Q: What does HSE give for Tl2H2I3Br (#42) ((001) in-plane biaxial strain of +0.5%)?
A: The volume per atom is 35 A^3/atom.

Task: estimate the PET-OMat-S (machine-learned potential) result for Ta2WTi2C5 (#156).
Answer: volume per atom 11 A^3/atom

Task: estimate the BEEF-vdW result for FeGa (Cmcm) (remark: not the ground state).
Answer: volume per atom 13 A^3/atom
When FeGa (R-3m) is measured, the volume is 13.33 Å³/atom (diffraction).

Q: What does r2SCAN+D3(BJ) give for Sn3S4Se2 (#12)?
A: The volume per atom is 24 A^3/atom.

Q: What does r2SCAN+D3(BJ)-ATM give for CN6O (Pnma)?
A: The volume per atom is 13 A^3/atom.
Experiment gives it a volume of 13.58 Å³/atom (150 K, diffraction).

Q: What does LAK give for AlPO4 (Cmmm)?
A: The volume per atom is 8 A^3/atom.
As measured, AlPO4 (P3121) has a volume of 12.89 Å³/atom (diffraction).

Q: What does MACE-MPA-0 (machine-learned potential) give for Sr2SnO4 (#64)?
A: The volume per atom is 15 A^3/atom.

Q: What does PET-MAD-S 1.6 (machine-learned potential) give for BaAu2SnSe4 (#23)?
A: The volume per atom is 29 A^3/atom.

Task: estimate the r²SCAN result for Sr3Sc2O5S (P4/mmm).
Answer: volume per atom 16 A^3/atom

Q: What does OFR2 give for VRu2 (#71)?
A: The volume per atom is 13 A^3/atom.

Q: What does GFN1-xTB (tight binding) give for Ge5Si3 (Cm) (+1% biaxial strain in the (010) plane)?
A: The volume per atom is 24 A^3/atom.

Task: estimate the GGA-PBEsol result for Hg2SnGeSb4 (#82).
Answer: volume per atom 33 A^3/atom

Task: estimate the HSEsol result for PdTe (#160).
Answer: volume per atom 22 A^3/atom
In experiments on PdTe (P63/mmc), the volume is 21.17 Å³/atom (diffraction).

Task: estimate the GGA-PBEsol result for Ti3Au (#139).
Answer: volume per atom 16 A^3/atom
Measurements on Ti3Au (Pm-3m) find a volume of 17.83 Å³/atom (diffraction).

Q: What does r²SCAN give for MoGeO2 (#12)?
A: The volume per atom is 12 A^3/atom.

Task: estimate the BEEF-vdW result for Pt5S3Se5Te2 (#156) (under 6 GPa).
Answer: volume per atom 20 A^3/atom